According to HSE06, In$_{5}$Cl$_{9}$ in R$\bar{3}$c (-2.4% biaxial strain in the (0001) plane) (remark: doubtful: the k-points may have missed a band edge, or a crossing of bands) has a calculated band gap of 3.66 eV.

According to LDA, TaNb5N6 in P-6m2 has a calculated band gap of 0.00 eV.

According to HSE06, a two-dimensional crystal of ordered Sn$_{0.5}$Ge$_{0.5}$Te$_{2}$ has a calculated band gap of 0.00 eV.

According to PBE0, ZnSe has a calculated band gap of 2.98 eV. In experiments on it, the band gap is 2.7 eV (zincblende, 298 K).

According to vdW-DF2, La2NP in R-3m (remark: doubtful: so small a gap may close between the k-points) has a calculated band gap of 0.05 eV.

According to WC, CoFe2O4 in Fd-3m has a calculated band gap of 0.00 eV.

At the MS2 level, LuCu$_{4}$Al$_{8}$ in I4/mmm (+1% biaxial strain in the (001) plane) shows a calculated band gap of 0.00 eV.

At the rSCAN level, CdSnO3 in C2/m shows a calculated band gap of 0.99 eV. Experiment gives CdSnO3 (perovskite) a band gap of 3.0 eV.

According to r2SCAN, Ba$_{2}$TiSnO$_{6}$ in P4/mmm (+4.5% uniaxial strain along [110], other dimensions held) has a calculated band gap of 2.08 eV.

At the HSE06@PBE level, beta-quartz GeO$_{2}$ in P6$_{2}$22 shows a calculated band gap of 4.83 eV. In the lab, GeO2 (rutile, P42/mnm) shows a band gap of 4.6 eV.

According to PBEsol, BiScAl2O6 in I-42m (at 2 GPa) has a calculated band gap of 2.63 eV.

At the r2SCAN level, Mn$_{3}$PtC in P$\bar{4}$m2 shows a calculated band gap of 0.00 eV.

According to LDA, ordered NbWS$_{2.5}$Te$_{0.5}$Se in Pm (+3.38% shear strain between [010] and [100]) has a calculated band gap of 0.00 eV.

According to revPBE, Cs$_{2}$ZnS$_{2}$ in Ibam (on the lattice of Cs2MnS2) has a calculated band gap of 2.63 eV.

According to HSE06, ScGaAlN$_{3}$ in I4mm (-1% biaxial strain in the (001) plane) has a calculated band gap of 1.94 eV.

According to PBEsol, Li$_{2}$PdO$_{2}$ in Immm (-2.25% uniaxial strain along [010]) has a calculated band gap of 1.17 eV.

According to HSE06, Pb$_{2}$Se$_{2}$VO$_{8}$Cl in P2$_{1}$ (at 6 GPa) has a calculated band gap of 2.03 eV. Measurements on Pb2Se2VO8Cl (monoclinic) at ambient pressure find a band gap of 2.41 eV.

At the GW (G0W0 from PBEsol) level, NiSi$_{3}$P$_{4}$ in I$\bar{4}$2m (at 2 GPa) shows a calculated band gap of 0.51 eV.

At the PBEsol+D3 level, alpha-NaOH in Cmcm (started as P21/m) (remark: doubtful: it relaxed to a cell whose proportions differ from the given one's by over 8%) shows a calculated band gap of 3.18 eV.

According to r2SCAN, B2 ZrRu has a calculated band gap of 0.00 eV.

According to PBEsol, Ag$_{3}$Cu$_{3}$SnSb in Pmm2 (at 4 GPa) has a calculated band gap of 0.00 eV.

At the HSE06@PBE level, ordered Ge$_{0.5}$Si$_{0.5}$O$_{2}$ in I4$_{1}$md (-0.5% uniaxial strain along [110]) shows a calculated band gap of 5.01 eV.

At the HSE06@PBE level, MgZn2O3 in Imm2 shows a calculated band gap of 3.14 eV. As measured, MgZn2O3 (alloy, P63mc) has a band gap of 3.99 eV (film, optical transmission).

According to PBE, Mg$_{2}$PBr in P$\bar{6}$m2 has a calculated band gap of 0.85 eV.